## trigonal AuGaTe2 [#156]
r2SCAN+rVV10 results
remark: without LO-TO splitting
highest-frequency Γ mode without LO–TO splitting: 250 cm^-1

## monoclinic SnSi3 [#8], -1.5% (001) biaxial strain
PBEsol results
remark: without LO-TO splitting
highest-frequency Γ mode without LO–TO splitting: 498 cm^-1

## B1 strontium oxide
LDA results
remark: without LO-TO splitting
highest-frequency Γ mode without LO–TO splitting: 218 cm^-1
lab value: highest zone-centre phonon = 224.2 cm⁻¹ (TO mode)

## orthorhombic SrZrF6 (strontium hexafluorozirconate) [#67]
r2SCAN+D3(BJ) results
remark: without LO-TO splitting
highest-frequency Γ mode without LO–TO splitting: 576 cm^-1

## tetragonal AgAlSnS4 [#82]
r2SCAN results
remark: without LO-TO splitting
highest-frequency Γ mode without LO–TO splitting: 447 cm^-1

## orthorhombic Mo2RhNi [#47]
PBEsol results
remark: without LO-TO splitting
highest-frequency Γ mode without LO–TO splitting: 246 cm^-1

## trigonal HfV2Rh9 [#164], +0.8% (0001) biaxial strain
PBEsol results
remark: without LO-TO splitting
highest-frequency Γ mode without LO–TO splitting: 264 cm^-1

## rhombohedral Si2S3 [#166]
rev-vdW-DF2 results
remark: without LO-TO splitting
highest-frequency Γ mode without LO–TO splitting: 485 cm^-1

## monoclinic SbNTe [#14]
PET-OMat-S+D3(BJ) (machine-learned potential) results
remark: doubtful: it relaxed to a cell whose proportions differ from the given one's by over 8%; without LO-TO splitting
highest-frequency Γ mode without LO–TO splitting: 2394 cm^-1

## cubic CuPd2Sn [#225]
PET-OMat-S (machine-learned potential) results
remark: without LO-TO splitting
highest-frequency Γ mode without LO–TO splitting: 171 cm^-1

## monoclinic Zn2HgPI3 [#6], fixed Zn2HgAsI3 cell
PET-OMAD-S (machine-learned potential) results
remark: without LO-TO splitting
highest-frequency Γ mode without LO–TO splitting: 367 cm^-1

## Mg4Pd3In [P4/mmm]
HSE06 results
remark: without LO-TO splitting
highest-frequency Γ mode without LO–TO splitting: 286 cm^-1

## monoclinic LaYTa2O8 [#3], -2.4% (001) biaxial strain
PBEsol results
remark: without LO-TO splitting
highest-frequency Γ mode without LO–TO splitting: 811 cm^-1

## hexagonal cadmium telluride
Stillinger-Weber (force field) results
remark: without LO-TO splitting
highest-frequency Γ mode without LO–TO splitting: 170 cm^-1
lab value: CdTe (F-43m): highest zone-centre phonon = 141 cm⁻¹ (Raman scattering)

## In2TeS4 [C2/m], -2.25% biaxial strain in the (001) plane, other dimensions held
LDA results
remark: without LO-TO splitting
highest-frequency Γ mode without LO–TO splitting: 355 cm^-1

## trigonal Na3ClBr2 [#164], under an applied pressure of 0.5 GPa
r2SCAN results
remark: without LO-TO splitting
highest-frequency Γ mode without LO–TO splitting: 222 cm^-1